Compound  Symmetry  Functional  Volume [Å³ per atom]  expt.
C6H2Ag2N2O4  P4_3, No. 78  r2SCAN+rVV10  10.4  volume = 11.03 Å³/atom (293 K, diffraction)
NbP2Se6  P1, No. 1  r2SCAN+rVV10  25.7  -
Sc3NiRu2In3  P-62m  r2SCAN meta-GGA  18.2  -
Sr2MgPd3As4  P-4m2, No. 115  r2SCAN meta-GGA  20.6  -
Nb3Mn8Rh  P3m1, No. 156  r2SCAN meta-GGA  14.4  -
Ta4Fe5Zn  P4/mmm, No. 123  r2SCAN meta-GGA  13.9  -
ErSbO4  P2_1/c, No. 14  r2SCAN meta-GGA  12.2  -
Sr3Mg2Ag4  C2/m, No. 12  r2SCAN meta-GGA  28.0  -
Sc4AgZn3  P4/mmm  r2SCAN meta-GGA  18.8  -
C8H12O4S  P2_1, No. 4  r2SCAN+rVV10  8.8  -
Ca8P5Se  I-4, No. 82  r2SCAN meta-GGA  23.9  -
lanthanum oxytelluride (La2O2Te)  P6_3/mmc, No. 194  r2SCAN meta-GGA  22.7  La2O2Te (I4/mmm): volume = 22.26 Å³/atom (diffraction)
Ba2Pt6BP  R-3m  r2SCAN meta-GGA  19.0  -
Na3Cr2US6  C2/m, No. 12  r2SCAN meta-GGA  19.9  -
Mg2Au2Al3  C2/m, No. 12  r2SCAN meta-GGA  18.1  -
Sc3HfZr  C2/m  r2SCAN meta-GGA  23.9  -
Tl(IO3)3  R-3  r2SCAN+rVV10  15.2  -
Zr2WSi2  P4/mbm, No. 127  r2SCAN meta-GGA  17.0  -
C12H10Cl2Cu2N2  P21/c  r2SCAN+rVV10  10.3  -
Ti6VBi2  P-62m  r2SCAN meta-GGA  18.9  -
Ag2Au9Al4  P-3m1, No. 164  r2SCAN meta-GGA  17.7  -
Ca2(O2)F2  C2/m, No. 12  r2SCAN meta-GGA  12.9  -
HfRhPdGa  I-4m2  r2SCAN meta-GGA  15.6  -
Rb2NiOs3O12  C2, No. 5  r2SCAN meta-GGA  14.2  -
Ba2ZnBiSb  P2_1/m, No. 11  r2SCAN+rVV10  36.6  -
cubic double perovskite Sr2CdWO6  Fm-3m  r2SCAN meta-GGA  13.9  -
C7H3NO4Zn  Pna2_1, No. 33  r2SCAN+rVV10  10.8  -
NiRhZnAl  F-43m, No. 216  r2SCAN meta-GGA  12.5  -
Zr3Fe2Zn3  P-62m  r2SCAN meta-GGA  17.1  -
Pd3PtCu6  P21/m  r2SCAN meta-GGA  12.9  -
V2CoPt  P4/mmm, No. 123  r2SCAN meta-GGA  13.0  -
RbLaSnSe3  P21/m  r2SCAN+rVV10  35.0  -